compound  space group  system  functional  remark  result  measured
TaMnCoAl  F-43m  -  PBEsol  without LO-TO splitting  top zone-centre optical mode 338 cm-1  -
Ga4Bi2SeS  I-4m2  -  HSE06  -  density of states N(E) averaged over approximately EF ± 0.2 eV 0.246 states/eV per atom  -
Ru7Si2O12  C2/c  -  HISS  doubtful  computed Eg (direct) 0.516 eV  -
ZrPt6Ag  P4/mmm  -  SCAN  doubtful: it includes the strain energy of another functional's geometry  E_form -0.63 eV/atom  -
FeCo4Ni  P6/mmm  -  PBEsol  -  density of states N(E) averaged over approximately EF ± 0.2 eV 0.877 states/eV per atom; spin polarisation of the electronic states near the Fermi level -59.10 %; largest on-site spin moment 2.518 μB; orbital magnetic moment of the most magnetic element 0.049 μB; Voigt–Reuss–Hill shear modulus 86.10 GPa; E_VRH 229.2 GPa  -
ordered Ga2CS0.5Se0.5  I-4  -  PET-OMat-S+D3(BJ) (machine-learned potential)  -  elastic stiffness constant C44 89.06 GPa; VRH Poisson's ratio 0.239; vL (polycrystal) 5.977 km s⁻¹; transverse elastic wave velocity in the polycrystal 3.502 km s⁻¹; Debye temperature derived from elastic moduli 455.2 K  -
SnPtO4  I4_1md  -  SCAN  doubtful: it includes the strain energy of another functional's geometry  E_form -1.33 eV/atom  -
LaNa2BiS4  P-1  -3% uniaxial strain along [001]  HSE06  -  computed band gap 3.12 eV  -
SrTa2O6  C2/m  -  HSE06  -  computed band gap 5.75 eV  SrTa2O6 (Pnma): band gap 4.4 eV (powder, diffuse-reflection absorption spectroscopy)
Ga4PAsSb2  Amm2  at 1 GPa  PBEsol  -  V/N 24.4 Å³/atom  -
Co2Ni3  Immm  lattice parameters set to Rh2Ni3 values  r²SCAN  -  density of states N(E) averaged over approximately EF ± 0.2 eV 0.874 states/eV per atom; spin polarisation of the electronic states near the Fermi level -68.71 %; largest on-site spin moment 2.051 μB  -
ordered Zr0.5Ti0.5S2  C2/m  -  r2SCAN+D3(BJ)  -  Voigt–Reuss–Hill shear modulus 28.61 GPa; E_VRH 69.67 GPa; VRH Poisson's ratio 0.218  -